r2SCAN+D3(BJ) run on GeBr4 [P21/c], at 3 GPa finished: first-shell Br bond distance (max.) = 2.271 angstrom, volume change = -18.01 %
r2SCAN meta-GGA run on orthorhombic Ge2 Pt3 Si1 Ti3 [No. 21] finished: electron effective mass m* = 0.59 mₑ
GGA-PBE run on tetrataenite (NiFe) finished: net spin moment = 1.62 μB per atom [measured: Fe0.5Ni0.5 (alloy, Fm-3m): saturation moment per atom 1.65 μB (magnetisation)]
GGA-PBEsol run on hexagonal Cu1 Rh1 [No. 194] (remark: doubtful) finished: net spin moment = 0.00 μB per atom
MACE-MPA-0 (machine-learned potential) run on hexagonal Sn2 W1 [No. 181] finished: formation energy = 0.54 eV per atom
PBE+U run on orthorhombic Mg1 O3 Zn2 [No. 44], +1.6% biaxial strain in the (001) plane, other dimensions held finished: calculated Eg = 1.92 eV [measured: Mg1 O3 Zn2 (alloy, P63mc): band gap 3.99 eV (film, optical transmission)]
SevenNet-0 (machine-learned potential) run on AgThCuS3 [Cmcm], on the lattice of KThCuS3 (remark: without LO-TO splitting) finished: highest-frequency Γ mode without LO–TO splitting = 292 cm-1
B3LYP run on ZnSnN2 [P3m1] (remark: doubtful: the k-mesh, or the interpolation on it, may be too coarse) finished: calculated smallest valence-to-conduction band gap at the same k-point = 0.343 eV